First-principles data

HgNi$_{2}$S$_{2}$ (I4/mmm, no. 139), (001)-oriented surface, no spin; DFT-PBE; surface energy 0.02 J m⁻²
OsTeS (P2$_{1}$3, no. 198); r2SCAN+rVV10; total magnetic moment per atom 0.00 μ_B/atom
LiS (lithium disulfide) (Fm$\bar{3}$m, no. 225); DFT-PBE; total magnetic moment per atom 0.00 μ_B/atom
4H-SiC with aluminum doping of 10^18.8 cm⁻³ for a growth temperature of 1800 °C and an anion share of 1; HSE06 defect energies in mass action; decimal logarithm of the hole number density per cubic centimetre 17.65; log10(compensating charge concentration [cm^-3]) 13.79; supersaturation in energy terms -0.770 eV
Rh$_{3}$Te$_{8}$ (R$\bar{3}$, no. 148); DFT (r2SCAN); atomic volume 25.0 Å³ per atom
NdMgSnSb (P4/nmm, no. 129); r2SCAN+rVV10; mass per unit volume 6.41 g/cc; energy above the lowest-energy combination of other phases 60 meV per atom; DOS at E$_{F}$ 0.21 per eV per atom
chalcopyrite-type CuPN$_{2}$; hybrid DFT (HSE06); calculated minimum direct band gap 3.66 eV
rocksalt yttrium monosulfide; DFT (r2SCAN); mass per unit volume 4.76 g/cc; energy above the lowest-energy combination of other phases -45 meV per atom; cohesive energy 5.80 eV atom⁻¹; DOS at E$_{F}$ 0.45 per eV per atom; vs measured: density 4.83 g/cm³
Mg-doped GaAs (10^17.9 cm⁻³) grown at 875 °C with an anion share of 0.5; VASP (PBEsol); decimal logarithm of the hole number density per cubic centimetre 17.85; log10(compensating charge concentration [cm^-3]) 14.18; supersaturation in energy terms -0.622 eV
TiCoGa$_{4}$Al (P4/mmm, no. 123); BEEF-vdW; heat of formation -0.29 eV atom⁻¹
YbPd2Pb (Fm-3m); r2SCAN+rVV10; heat of formation -0.68 eV atom⁻¹
příbramite (copper antimony diselenide) (Pnma, no. 62), V$_{\mathrm{Se}}$ (q = 0); r2SCAN+rVV10; total magnetic moment change ΔM upon vacancy formation 0.00 μB
SrSnAs$_{2}$ (P2/m, no. 10); r2SCAN+rVV10; atomic volume 29.3 Å³ per atom
LaNiAl (P$\bar{6}$2m, no. 189), (20$\bar{2}$1)-oriented surface, no spin; DFT (r2SCAN); surface energy 1.13 J m⁻²
LiBeP (P4/nmm, no. 129); r2SCAN+rVV10; heat of formation -0.66 eV atom⁻¹
Rh$_{2}$PbSb (P$\bar{6}$m2, no. 187); DFT (r2SCAN); total magnetic moment per atom 0.00 μ_B/atom
NV⁻ defect in a diamond lattice; ΔSCF r2SCAN with Berry-phase dipoles; Stark-effect dipole Δp$_{z}$ 2.21 D
MgIrGe (Pnma, no. 62), (101)-oriented surface; PET-MAD; MLIP molecular adsorption energy of CH$_{4}$ (MLIP-relaxed structures) -0.27 eV; E$_{ads}$(dissociated CH$_{4}$, adjacent fragments, MLIP//MLIP) 0.01 eV
Ba$_{3}$AsN (P6$_{3}$/mmc, no. 194), (10$\bar{1}$1)-oriented surface; r2SCAN+rVV10 (remark: may be polar); surface energy 0.60 J m⁻²
4H polytype of SiC containing 10^17.2 Al dopant atoms/cm³ after 1300 °C growth in a 10^−1 bar hydrogen ambient with anion share 1 followed by annealing at 1200 °C; HSE06 defect energies in mass action (remark: hydrogen from H2 or its compound with the anion, whichever gives it the lower chemical potential); decimal logarithm of the hole number density per cubic centimetre 16.52; log10 of the solubility limit in cm⁻³ 18.82; supersaturation in energy terms -0.989 eV
Ti$_{6}$Ge$_{5}$ (Ibam, no. 72), (100)-oriented surface; DFT (r2SCAN); non-dissociative H$_{2}$ adsorption energy with the r2SCAN functional -0.39 eV
CuXeI (P4/nmm); r2SCAN+D4; mass per unit volume 4.82 g/cc; energy above the lowest-energy combination of other phases 34 meV per atom
HeTi$_{8}$C$_{4}$ (R$\bar{3}$m, no. 166); DFT (r2SCAN); heat of formation -0.47 eV atom⁻¹
ZnBe$_{2}$O$_{3}$ (Cmc2$_{1}$, no. 36), (010)-oriented surface; DFT (r2SCAN); surface energy 1.33 J m⁻²
NaLi$_{2}$Au$_{2}$ (P4/mbm, no. 127), (110)-oriented surface; PET-MAD (on structures that it relaxed, not DFT); dissociative adsorption barrier of gas-phase NH$_{3}$ (MLIP, on MLIP-relaxed structures) 0.68 eV; energy barrier for NH$_{3}$(ads) dissociation from a machine learning force field (MLFF), with structures optimised by the same model 1.22 eV
Mg$_{2}$Cu (Fddd, no. 70), (001)-oriented surface; learned potential, on a structure that it relaxed and DFT didn't; hydrogen adatom adsorption energy E$_{ad}$ predicted by an ML potential on its own relaxed structure -0.23 eV; energy of adsorption of CH$_{3}$ from a machine-learning force field (MLFF) at the MLFF-relaxed geometry 0.47 eV; difference in adsorption energies (H minus CH$_{3}$) from geometry optimisation with a machine-learned force field -0.70 eV
Ge with 40% Si, doped with 10^18.6 cm⁻³ Ga, grown at 900 °C; VASP (PBEsol with hybrid band edges) (remark: an upper limit); log10(compensating charge concentration [cm^-3]) 12
TlPO$_{3}$ (thallium metaphosphate) (P2$_{1}$/c, no. 14); DFT (r2SCAN); depth of the in-gap state of the self-trapped hole 2.73 eV; self-trapping energy for holes 1.13 eV
−2% strained Si-terminated 3C-SiC(111) surface functionalized with ⅔ CN and ⅓ Sb; DFT-PBEsol; grafting energy (ΔE$_{graft}$) 0.524 eV per site
LaBr2F (P63/mmc); PBEsol ΔSCF, scaled to measurement; lowest Ce³⁺ 4f–5d absorption energy 3.93 eV; photon energy of Ce(III) 5d-4f luminescence 3.77 eV
NiSe2 (Fd-3m); r2SCAN+rVV10; B$_{0}$ 51 GPa; shear modulus 21 GPa; tensile modulus 54 GPa
half-Heusler YAuSn (F-43m); r2SCAN+rVV10; atomic volume 24.7 Å³ per atom; vs measured: YAuSn (P63mc): volume 22.87 Å³/atom (diffraction)